Calculated properties

Calculations on rutile-type ZrO2 (P42/mnm) (-2.25% biaxial strain in the (001) plane) with PBEsol yield an a of 4.744 angstrom, a lattice constant c of 3.295 angstrom, a density ρ of 5.518 g cm⁻³, a nearest-neighbor distance averaged over all atoms of 2.058 angstrom, a shortest Zr–neighbor distance in the first coordination shell of 2.058 angstrom and a maximum distance from Zr to its first-shell neighbors of 2.097 angstrom. In the lab, unstrained ZrO2 (phase not stated) shows a density of 5.82 g/cm³ (300 K).
Calculations on hexagonal WC (P-6m2) with LDA yield an E_f of -0.3 eV/atom. In the lab, WC (P-6m2) shows a formation enthalpy of -40.2 kJ/mol (298 K).
With PET-MAD-S 1.6 (machine-learned potential), we obtain for Y3GaP4 (P3m1, no. 156) (under an applied pressure of 8 GPa) an atomic volume of 24 Å³ per atom.
Calculations on AlVRe2 (F-43m, no. 216) ([001] axis strained uniaxially by +3%) with PBEsol yield a total DOS at the Fermi energy of 0.917 states/eV per atom, a Fermi velocity averaged over the Fermi surface of 3.743 10⁵ m/s, a strain-induced change in total energy of 4.035 meV/atom and a uniaxial tensile stress (negative in compression) of 3.183 GPa.
With r2SCAN, we obtain for Sr2H2ClBr (P4mm, no. 99) a computed VBM–CBM gap of 4.4 eV.
Calculations on ordered BaHg0.5Zn0.5O2 (P4/mmm, no. 123) with PBE (remark: without LO-TO splitting) yield a highest optical phonon frequency at Γ of 586 cm^-1.
Calculations on 4H-SiC (P63mc, no. 186) ([11-20] axis strained uniaxially by -1%) with MACE-MPA-0 (machine-learned potential) yield an atomic volume of 11 Å³ per atom. In the lab, unstrained SiC (R3m) shows a volume of 10.36 Å³/atom (diffraction).
With EAM (force field), we obtain for L12 Au3Cu a modulus of rigidity (Hill average) of 37.80 GPa, an isotropic Young's modulus in the Voigt–Reuss–Hill (VRH) scheme of 105.0 GPa, an elastic tensor component C11 of 185.5 GPa, an elastic tensor component C12 of 143.3 GPa, an elastic tensor component C44 of 55.83 GPa and a Poisson's ratio (Voigt–Reuss–Hill average) of 0.389.
Calculations on PbSnF4 (C2221) (started as C2221 (form 1)) with rev-vdW-DF2 yield an E_f of -2.4 eV/atom.
Calculations on ordered Hg0.5Zn0.5Se (P3m1, no. 156) (P3m1-ordered, unlike-pair fraction 12%) with HSE06 (remark: doubtful: it includes the strain energy of another functional's geometry) yield an E − E(P3m1 order, 25% unlike pairs) of 0.274 meV/atom.
With PBE, we obtain for delta′-Ti2N (I41/amd, no. 141) (biaxially strained by +1.6% in the (001) plane) a computed VBM–CBM gap of 0.0 eV.
Calculations on TlVC2 (R3m, no. 160) with PET-MAD-S 1.6 (machine-learned potential) yield a modulus of rigidity (Hill average) of 34.90 GPa, an isotropic Young's modulus in the Voigt–Reuss–Hill (VRH) scheme of 95.58 GPa, an elastic tensor component C11 of 189.7 GPa, an elastic tensor component C12 of 105.7 GPa, an elastic tensor component C13 of 75.46 GPa and an elastic tensor component C33 of 204.4 GPa.
Calculations on WSeTe (Amm2, no. 38) with r2SCAN+rVV10 (remark: doubtful: it includes the strain energy of another functional's geometry) yield a relative energy E_rel (reference: Pnnm ordering) of 20.79 meV/atom.
Calculations on NbPtSe4 (P2/m, no. 10) (under an applied pressure of 6 GPa) with LDA yield a N(E) within ~0.2 eV of EF of 0.684 states/eV per atom.
Calculations on EuO (R3m) with CHGNet 0.3.0 (machine-learned potential) (remark: not the ground state) yield an atomic volume of 21 Å³ per atom. In experiments on EuO (Fm-3m), the volume is 17.01 Å³/atom (diffraction).
Calculations on spinel CdIn2O4 (Fd-3m, no. 227) with CHGNet 0.3.0 (machine-learned potential) yield an atomic volume of 14 Å³ per atom. As measured, CdIn2O4 (Fd-3m) has a volume of 13.75 Å³/atom (diffraction).